Computed values

MnP-type PtGe (Pnma, orthorhombic) was studied in DFT-PBE, where its formation energy from the elements equals -0.46 eV per atom. Measurements on it find a formation enthalpy of -90.79 kJ/mol (direct synthesis calorimetry).
Within DFT (LDA), Sb at the Sn position (Sb_Sn) (next to 6 As) in Sn4As3P (Pm-3m, cubic) (site fraction 1/16) is found to have a ΔE_sub of 0.21 eV.
The (001) surface of Ni (Fm-3m) (5.2 Å film) was studied in EAM (force field), where its surface energy γ equals 1.87 J m-2. When Ni (Fm-3m) is measured, the mean surface energy is 2.28 J/m² (solid-vapor surface).
Within rev-vdW-DF2, Se7S (Cm, monoclinic) is found to have a DOS within ~0.4 eV of EF of 0.498 states/eV per atom and an enthalpy of mixing ΔH_mix with respect to pure Pbam selenium and Pbam sulfur of 13.39 meV per atom.
The (100) face of TiAu3 (I4/mmm, tetragonal) (film thickness 8.5 Å) was studied in EAM (force field), where its surface energy γ equals 1.08 J m-2.
The (101) face of Hf2Ge (I4/mcm, tetragonal) (film thickness 10.3 Å) was studied in MACE-MPA-0 (machine-learned potential), where its surface energy γ equals 1.83 J m-2.
Within PET-MAD-S 1.6 (machine-learned potential), Au6Cu (R-3m, rhombohedral) is found to have a lowest zone-center optical phonon frequency (negative if imaginary) of 22.79 cm^-1.
Within DFT-PBE, Y3TlZnAs3P (R3m, rhombohedral) is found to have a hole effective mass mh* harmonically averaged over directions of 0.796 m₀ and an excess enthalpy over a mechanical mixture of P-43m Y3TlZnP4 and P-43m Y3TlZnAs4 of -0.279 meV per atom.
Within DFT (r2SCAN), the (11-20) face of Sc2InAlN4 (R-3m, rhombohedral) (film thickness 7.9 Å) is found to have an electron affinity of 2.99 eV.
Within DFT-PBE, O substituting for F (1-fold site) in TlAlF4 (P4/mmm) (12.5% O) is found to have a net magnetic moment of the simulation cell (spin only) of 1 Bohr magnetons and a largest local spin magnetic moment μ_spin of 0.423 Bohr magnetons.
Within DFT-PBEsol, Sn2GeSi7C2 (Cm, monoclinic) is found to have a V/N of 18.2 A^3/atom.
Within vdW-DF-cx, Al3Ga3P2As3Sb (Cm) (remark: doubtful: it includes the strain energy of another functional's geometry) is found to have an excess enthalpy over a mechanical mixture of Cm Ga6P2As3Sb and Cm Al6P2As3Sb of -0.234 meV per atom.
A (111) surface slab of Au (approximately 9 Å thick, with In on the outermost Au sites) was studied in DFT-PBE, where its electron work function equals 4.10 eV.
A neutral Se-on-Mo antisite (Se_Mo) (next to 6 Se) in MoSeTe (P-6m2, hexagonal) (vs. pure elements, 24 atoms/cell) was studied in PET-OMAD-S+D3(BJ) (machine-learned potential), where its ΔEf equals 4.05 eV.
Sb at the Ge position (Sb_Ge) (next to 2 Ge and 6 Pt) in Pt8Ge3Si5 (Pm, monoclinic) (site fraction 1/6) was studied in optB88-vdW, where its DOS within ~0.4 eV of EF equals 0.295 states/eV per atom.
A neutral Cl vacancy defect (Vac_Cl) (next to 3 Y) in a sheet of YZrCl2 (vs. pure elements, 36 atoms/cell) was studied in DFT-PBE, where its ΔEf equals 3.22 eV.